Calculated properties

| Crystal | Space group | Case | Functional | Remark | Result | lab value |
|---|---|---|---|---|---|---|
| silicon ditelluride | #205 | -1.6% uniaxial strain along [111] | HISS | - | calculated band gap 0.00 eV | - |
| C$_{10}$H$_{10}$F$_{6}$IN$_{2}$P | #12 | -1.5% biaxial strain in the (100) plane, other dimensions held | CAM-B3LYP | - | calculated band gap 7.76 eV | - |
| LiIn3P2Te2 | P-4m2 | - | PBEsol | - | mean electron mass 0.09 electron masses | - |
| C$_{6}$H$_{4}$N$_{2}$Se | #14 | at 6 GPa | PET-OMAD-S+D3(BJ) (machine-learned potential) | without LO-TO splitting | top optical phonon 3146 cm⁻¹ | - |
| IrPt$_{2}$CoAl$_{4}$ | #65 | - | PBEsol+DMFT | - | largest lasting moment of a d shell in the paramagnet 0.239 μB; largest instantaneous moment of a d shell 1.370 μB; mass enhancement of the quasiparticles 1.260 | - |
| palladium diselenide | #58 | on the lattice of NiSe2 | r²SCAN | - | calculated band gap 0.00 eV | unstrained PdSe2 (Pbca): band gap = 0.4 eV (powder, resistivity) |
| Ba2Ca2Cu4BiSb3 | Cm | - | PET-MAD-S 1.6 (machine-learned potential) | - | shear modulus (Hill average) 34.15 GPa; Young's modulus (Hill average) 83.25 GPa; Poisson's ratio (Hill average) 0.219; longitudinal speed of sound in a polycrystal 3.918 km/s; transverse speed of sound in a polycrystal 2.350 km/s; elastic Debye temperature 259.7 K | - |
| ordered PbMgS$_{0.5}$Se$_{1.5}$ | #99 | - | ωB97X | - | calculated smallest direct gap 5.234 eV | - |